First-principles data

With PET-MAD-S 1.6 (machine-learned potential), we obtain for F6 Na1 Rb2 Zn1 [Fm-3m, cubic] (remark: without LO-TO splitting) a highest-frequency Γ mode without LO–TO splitting of 458 1/cm.
With HSE06 hybrid DFT, we obtain for Ag1 Te2 Y1 [P-3m1, trigonal] (remark: without LO-TO splitting) a highest-frequency Γ mode without LO–TO splitting of 183 1/cm.
With DFT-LDA, we obtain for 4H-Ge [P63/mmc] (-1.6% uniaxial strain along [11-20]) (remark: without LO-TO splitting) a highest-frequency Γ mode without LO–TO splitting of 293 1/cm. Measurements on unstrained Ge (diamond cubic, Fd-3m) find a highest zone-centre phonon of 300.5 cm⁻¹ (300 K, micro-Raman spectroscopy).
With EAM (force field), we obtain for Ni5 Zr1 [Cmmm, orthorhombic] (remark: without LO-TO splitting) a highest-frequency Γ mode without LO–TO splitting of 315 1/cm.
With r2SCAN meta-GGA, we obtain for ordered Sn0.25Si0.75 [P-3m1, trigonal] (under uniaxial strain of +1.5% in the [0001] direction) (remark: without LO-TO splitting) a highest-frequency Γ mode without LO–TO splitting of 472 1/cm.
With HSE06+D3(BJ), we obtain for alpha-O [C2/m] (at 1.5 GPa) (remark: without LO-TO splitting) a highest-frequency Γ mode without LO–TO splitting of 1739 1/cm.
Calculations on Ag1 Au1 Ba1 Ca1 [F-43m, cubic] with DFT (PBEsol) (remark: without LO-TO splitting) yield a highest-frequency Γ mode without LO–TO splitting of 142 1/cm.
Calculations on Cl4 H2 K1 Tl1 [I422, tetragonal] with B3LYP (remark: without LO-TO splitting) yield a highest-frequency Γ mode without LO–TO splitting of 837 1/cm.
With PET-OMat-S (machine-learned potential), we obtain for C7 Si4 Ti3 [R3m, rhombohedral] (remark: without LO-TO splitting) a highest-frequency Γ mode without LO–TO splitting of 818 1/cm.
With DFT (PBEsol), we obtain for ordered AlP0.5Sb0.5 [R3m, rhombohedral] (fixed Ga2PSb cell) (remark: without LO-TO splitting) a highest-frequency Γ mode without LO–TO splitting of 435 1/cm.
With r2SCAN meta-GGA, we obtain for ordered Rb2S0.5Se0.5 [R-3m, rhombohedral] (remark: without LO-TO splitting) a highest-frequency Γ mode without LO–TO splitting of 163 1/cm.
Calculations on Al1 B2 P3 [P3m1, trigonal] (at 12 GPa) with PET-OMAD-S (machine-learned potential) (remark: without LO-TO splitting) yield a highest-frequency Γ mode without LO–TO splitting of 798 1/cm.